Simulation summary

PBEsol run on Y5HfN6 (space group C2/m) finished: lowest optical phonon at the zone centre (negative if imaginary) = 129.3 cm⁻¹
r2SCAN run on B2 PdAl (space group Pm-3m), +1% uniaxial strain along [111] finished: volume = 14 Å³/atom
rVV10 run on CH7Ga3O (space group P-1) finished: density = 2.337 g/cm³, mean distance to the nearest neighbour = 1.506 Å, lattice constant a = 6.465 Å, lattice constant b = 6.808 Å, lattice constant c = 8.583 Å, mean distance from the Ga site to its first shell of neighbours = 1.610 Å
HSE06 run on Mo7Ru (space group Im-3m), on the lattice of V7Ru finished: calculated band gap = 0.0 eV
HSE06 run on Li3NiO2 (space group P42/mnm) finished: net moment = 0.2 μB/atom
r2SCAN-L run on FeAu5 (space group C2/m) (remark: doubtful: it includes the strain energy of another functional's geometry) finished: energy of formation = 0.1 eV/atom
GW (G₀W₀@HSE06) run on C2H8N2 (space group P21/c), at 2 GPa finished: calculated band gap = 7.5 eV
r2SCAN run on Sb2RuFeO6 (space group Cm) finished: volume = 13 Å³/atom
PBEsol run on Cu7Al (space group I4/mmm) finished: volume = 12 Å³/atom
r2SCAN+D3(BJ) run on C2H6Cd (space group P21/c), at 2 GPa finished: volume = 9 Å³/atom; vs measured: C2H6Cd (P21/c) at ambient pressure: volume = 11.16 Å³/atom (150 K, diffraction)
MACE-MPA-0 (machine-learned potential) run on KLaSn2O6 (space group I-42m), +1% biaxial strain in the (001) plane finished: volume = 14 Å³/atom
LDA run on AuAlS2 (space group I-42d) finished: energy of formation = -0.7 eV/atom
LDA run on MnSb4Se7 (space group C2/m), spins up-up-down finished: net moment = 0.1 μB/atom
PET-OMat-S (machine-learned potential) run on TiCr6Ge6 (space group P6/mmm) (remark: without LO-TO splitting) finished: top optical phonon = 343 cm-1
LDA run on cubic ZrO2 (space group Fm-3m) (remark: doubtful: it includes the strain energy of another functional's geometry) finished: energy of formation = -3.8 eV/atom; vs measured: ZrO2 (phase not stated): formation enthalpy = -1100.8 kJ/mol (298 K)
PBEsol run on PbTa5C3Ge3 (space group P3m1) finished: volume = 18 Å³/atom